DFT results

GW (G₀W₀@PBE) predicts that ZrTi3O8 (C222) has a calculated lowest direct bandgap of 3.651 eV.
GW (G₀W₀@PBE) predicts that MgPbO2 (P4/nmm) (+1.6% uniaxial strain along [001], other dimensions held) has a calculated lowest direct bandgap of 2.773 eV.
PBEsol predicts that ZnCdRh4O8 (F-43m) has a calculated lowest direct bandgap of 0.644 eV.
GFN1-xTB (tight binding) gives a sheet of CuBr (on the lattice of CuI) a calculated lowest direct bandgap of 3.029 eV.
PBEsol gives aluminum arsenate (I-4) a calculated lowest direct bandgap of 4.381 eV.
rev-vdW-DF2 gives B6N5As (R32) (at 4.5 GPa) a calculated lowest direct bandgap of 1.721 eV.
rSCAN gives hexagonal lanthanum oxysulfide (P-3m1) a calculated lowest direct bandgap of 3.866 eV.
PBE0 predicts that HfSn3O8 (Pm) (+1.6% uniaxial strain along [100]) has a calculated lowest direct bandgap of 4.709 eV.
GW (G₀W₀@PBE) gives WMoSe4 (P-6m2) (remark: doubtful) a calculated lowest direct bandgap of 1.780 eV. Experimentally, WMoSe4 (alloy, P63/mmc) has a smallest direct gap of 1.6 eV (80 K, reflectance).
HSEsol predicts that In2SiGeO7 (Cm) (on the lattice of Y2SiGeO7) has a calculated lowest direct bandgap of 3.393 eV.
HSE03 predicts that LiBeSb (P63mc) has a calculated lowest direct bandgap of 1.599 eV.
PBE0@PBE predicts that KLiNb2O6 (R3) has a calculated lowest direct bandgap of 5.203 eV.
HSE06@PBE gives Al4MgZnO8 (F-43m) (-1% biaxial strain in the (111) plane) a calculated lowest direct bandgap of 6.232 eV.
r2SCAN predicts that Sc5AlN6 (P31m) (on the lattice of Ga5AlN6) has a calculated lowest direct bandgap of 3.486 eV.
HSE06@PBE predicts that MgZnW2O8 (P2) has a calculated lowest direct bandgap of 5.017 eV.
B3LYP gives HfTeF2 (P4/mmm) (+2% biaxial strain in the (001) plane, other dimensions held) a calculated lowest direct bandgap of 1.106 eV.
HSE06@PBE gives TaNbO5 (Pmn21) a calculated lowest direct bandgap of 4.671 eV.
GW (G₀W₀@PBEsol) gives CdSnGe2O7 (C2) (-2.4% biaxial strain in the (001) plane) a calculated lowest direct bandgap of 4.051 eV.
HSE06@PBE predicts that Zn2SeTe (R3m) has a calculated lowest direct bandgap of 1.398 eV. Experimentally, ZnSe0.5Te0.5 (alloy, F-43m) has a band gap of 2.12 eV.
HSE06@PBE gives SiGe5 (I-4m2) (at 1.5 GPa) a calculated lowest direct bandgap of 0.964 eV.
GW (G₀W₀@PBE) gives calcite-type indium borate a calculated lowest direct bandgap of 5.332 eV.
PBE0@PBE predicts that a sheet of MoSSe has a calculated lowest direct bandgap of 2.941 eV.
r2SCAN predicts that MgCdZn4O6 (P2/m) (+1.6% biaxial strain in the (001) plane) has a calculated lowest direct bandgap of 1.581 eV.
PBE gives rocksalt thallium iodide a calculated lowest direct bandgap of 2.163 eV. When TlI (Cmcm) is measured, the band gap is 2.79 eV.